{"compound": "Zn2Cu2CaB", "space_group": "P4/mmm, No. 123", "method": "PET-OMat-S (machine-learned potential)", "remark": "without LO-TO splitting", "top optical phonon [cm⁻¹]": 545}
{"compound": "TaAgF6", "space_group": "R-3m, No. 166", "method": "PBEsol", "remark": "doubtful: the cell is unstable against strain in DFT", "elastic constant C11 [GPa]": 18.92, "elastic constant C12 [GPa]": 73.62, "elastic constant C13 [GPa]": 20.00, "elastic constant C33 [GPa]": 26.17, "elastic constant C44 [GPa]": 8.83}
{"compound": "Zn3Mg2Se4Te", "space_group": "R3m, No. 160", "method": "PBEsol", "lowest optical phonon at the zone centre (negative if imaginary) [cm⁻¹]": 24.49}
{"compound": "NbTaB4", "space_group": "Pmmm, No. 47", "system": "1:1 superlattice", "method": "PET-MAD-S 1.6 (machine-learned potential)", "shear modulus (Hill average) [GPa]": 178.9, "Young's modulus (Hill average) [GPa]": 421.9, "Poisson's ratio (Hill average)": 0.179, "longitudinal speed of sound in a polycrystal [km/s]": 6.928, "transverse speed of sound in a polycrystal [km/s]": 4.332, "elastic Debye temperature [K]": 677.9}
{"compound": "IrAl5", "space_group": "Pmmm", "method": "r²SCAN+SOC", "density of states within about 0.2 eV of the Fermi level [states/eV per atom]": 0.361}
{"compound": "BeCd3SeTe3", "space_group": "P3m1", "method": "r2SCAN", "calculated smallest direct gap [eV]": 1.057}
{"compound": "Mo2CrSi", "space_group": "Ama2, No. 40", "method": "r2SCAN", "volume [Å³ per atom]": 13.5}
{"compound": "W3Ta", "space_group": "Pm-3n", "method": "r2SCAN", "bulk modulus [GPa]": 280}
{"compound": "Fe2PbO4", "space_group": "Fd-3m", "method": "PBEsol", "remark": "not the ground state", "largest spin moment on one atom [μB]": 3.720, "Poisson's ratio (Hill average)": 0.435, "longitudinal speed of sound in a polycrystal [km/s]": 4.688, "transverse speed of sound in a polycrystal [km/s]": 1.585, "elastic Debye temperature [K]": 230.7}
{"compound": "YZn2Sr", "space_group": "Fm-3m, No. 225", "method": "PBEsol", "energy of formation [eV per atom]": -0.17}
{"compound": "InPtTi6", "space_group": "Pm-3, No. 200", "method": "PBEsol", "Poisson's ratio (Hill average)": 0.312, "longitudinal speed of sound in a polycrystal [km/s]": 5.431, "transverse speed of sound in a polycrystal [km/s]": 2.841, "elastic Debye temperature [K]": 373.1}
{"compound": "NbV3C2N2", "space_group": "Pmm2, No. 25", "method": "r2SCAN", "net moment [μB per atom]": 0.15}
{"compound": "Ni2Pt7", "space_group": "P-31m, No. 162", "system": "+0.8% biaxial strain parallel to (11-20)", "method": "EV93", "calculated band gap [eV]": 0.00}
{"compound": "Sr2GeSe4", "space_group": "Ama2, No. 40", "system": "-0.75% biaxial strain parallel to (001)", "method": "r²SCANh", "calculated band gap [eV]": 2.71, "observed": "unstrained Sr2GeSe4 (Ama2): band gap 2.0 eV (optical)"}
{"compound": "Nb5TaN10", "space_group": "Cm, No. 8", "method": "r2SCAN", "hole mass (harmonic mean over directions) [m_e]": 0.568, "highest zone-centre vibration of the computed cell [cm⁻¹]": 851.8, "energy of mixing from Ta3N5 and Nb3N5 in the Cmcm structure [meV/atom]": 1.076}
{"compound": "AgNa2Cl3", "space_group": "Immm, No. 71", "system": "+1% biaxial strain parallel to (001)", "method": "HSE06", "lowest optical phonon at the zone centre (negative if imaginary) [cm⁻¹]": 53.69}
{"compound": "Sc2S2Te", "space_group": "Immm, No. 71", "method": "r2SCAN", "volume [Å³ per atom]": 25.2}
{"compound": "NaKO", "space_group": "P4/nmm, No. 129", "method": "HSE06", "calculated band gap [eV]": 3.84}
{"compound": "Ba3PbSn2O9", "space_group": "P-3m1", "method": "HSE03", "lowest optical phonon at the zone centre (negative if imaginary) [cm⁻¹]": 72.37}
{"compound": "Ti6O", "space_group": "P-31m, No. 162", "system": "uniaxially strained by +2% along [11-20], zero transverse strain", "method": "r2SCAN", "lowest optical phonon at the zone centre (negative if imaginary) [cm⁻¹]": 152.8}
{"compound": "RhBr3", "space_group": "C2/m, No. 12", "method": "PBEsol+DMFT", "largest lasting moment of a d shell in the paramagnet [μB]": 0.025, "largest instantaneous moment of a d shell [μB]": 1.133}
{"compound": "GaPdRhCa2", "space_group": "Imm2, No. 44", "method": "PBEsol", "remark": "without LO-TO splitting", "top optical phonon [cm⁻¹]": 239}
{"compound": "Ta2TiB4", "space_group": "Immm, No. 71", "method": "rMS-RPBEl", "volume [Å³ per atom]": 10.1}
{"compound": "InMo4B2P", "space_group": "P-6m2, No. 187", "method": "PBEsol", "bulk modulus [GPa]": 204}